| compound | symmetry | case | functional | remark | result | experiment |
|---|---|---|---|---|---|---|
| tetragonal Mo5TaTiV | I4mm, #107 | - | r2SCAN+SOC | - | electronic DOS in a window of about ±0.2 eV centered on the Fermi energy 0.685 states/eV per atom | - |
| hexagonal ordered InBr1.5I1.5 | P-6, #174 | at 3 GPa | SCAN+rVV10 | - | average volume per atom 32 Å^3/atom | - |
| tetragonal BaHfNbO6Pb | P4/nmm, #129 | - | r2SCAN meta-GGA | doubtful: the average over energy may be far from the value at the Fermi level itself, and can even change the other way | electronic DOS in a window of about ±0.4 eV centered on the Fermi energy 0.329 states/eV per atom | - |
| tetragonal Ag2MgSiTe4 | I-42m, #121 | -1% uniaxial strain along [110] | DFT (PBEsol) | - | calculated E_gap 0.5 eV | - |
| CS2 | P42/mnm | at 0.5 GPa | HSE06+D3 | - | calculated E_gap 3.8 eV | - |
| tetragonal Cr2IrRhZr4 | P4/mmm, #123 | on the lattice of Nb4Cr2IrRh | DFT (PBEsol) | - | average nearest-neighbor distance ⟨d_NN⟩ 2.673 Å; Zr-site bond length averaged over the 14 nearest neighbours 2.870 Å | - |
| monoclinic indium disilicate | C2/m, #12 | -4.5% biaxial strain in the (010) plane | HSE06 hybrid DFT | - | calculated E_gap 4.8 eV | - |
| trigonal CV2 | P-3m1, #164 | -2.4% uniaxial strain along [0001] | r2SCAN meta-GGA | - | mean lateral strain ε_lat 0.446 % | - |
| tetragonal NiOs2W | P4/mmm, #123 | - | DFT (PBEsol) | - | D_calc 19.19 g/cc; average nearest-neighbor distance ⟨d_NN⟩ 2.658 Å; lattice parameter a 3.816 Å; lattice constant c 3.701 Å; Os-site bond length averaged over the 12 nearest neighbours 2.671 Å | - |
| CsY5S8 | C2/m | -3.6% biaxial strain in the (001) plane | r2SCAN meta-GGA | - | maximum first-shell Cs–neighbour separation r_max 4.153 Å; lattice strain perpendicular to the (001) planes 2.777 % | - |
| tetragonal Al4Cr3 | I4/mmm, #139 | -0.8% biaxial strain in the (001) plane | SCAN | - | average volume per atom 13 Å^3/atom | - |
| hexagonal titanium carbide | P-6m2, #187 | on the lattice of WC | TASK | - | electronic DOS in a window of about ±0.2 eV centered on the Fermi energy 0.162 states/eV per atom; Fermi-surface average of v_F 3.095 10⁵ m/s | - |
| wurtzite indium phosphide | P63mc, #186 | - | GFN1-xTB (tight binding) | - | average volume per atom 27 Å^3/atom | InP (F-43m): volume 25.41 Å³/atom (diffraction) |
| SSeW | - | isolated sheet | DFT (PBEsol) | doubtful | valence band maximum below the vacuum level 5.8 eV | - |
| orthorhombic Ba2BiHgSb | Cmc21, #36 | - | HSE06 hybrid DFT | - | calculated minimum direct band gap 0.257 eV | - |
| BeZn3TeS3 | Imm2 | Cm order with 42% unlike pairs | DFT (PBEsol) | - | formation energy -0.7 eV/atom | - |
| tetragonal AuCuInNi | P4222, #93 | - | r2SCAN-L | doubtful: it includes the strain energy of another functional's geometry | ΔE relative to the F-43m configuration -1.287 meV per atom | - |
| cubic AlCoMnPt | F-43m, #216 | -1% biaxial strain in the (110) plane | TPSS | - | magnetization M 1.3 μ_B/atom | - |
| yellow mercuric iodide | Cmc21, #36 | - | GW (G0W0@PBE) | - | calculated minimum direct band gap 3.438 eV | HgI2 (tetragonal, P42/nmc): band gap 2.13 eV (298 K) |
| trigonal O8PbS2Zn | P-3, #147 | - | MACE-MPA-0 (machine-learned potential) | - | stiffness matrix element C44 12.86 GPa; Poisson's ratio (Voigt–Reuss–Hill average) 0.319; isotropic aggregate V_P 3.655 km/s; isotropic aggregate V_S 1.884 km/s; Debye temperature derived from elastic moduli 264.8 K | - |
| triclinic CoFe10Pt | P-1, #2 | - | HISS | - | magnetization M 2.6 μ_B/atom | - |
| trigonal Cl6K2LiTi | P-3m1, #164 | - | HSE06 hybrid DFT | - | largest local magnetic moment (spin contribution) 0.863 μ_B | - |
| monoclinic MoPb3S6Se2 | C2/m, #12 | - | PET-MAD-S 1.6 (machine-learned potential) | - | formation energy -0.3 eV/atom | - |
| rhombohedral Hf3O8Sc5 | R-3m, #166 | - | SevenNet-l3i5 (machine-learned potential) | without LO-TO splitting | top zone-centre optical mode 475 cm⁻¹ | - |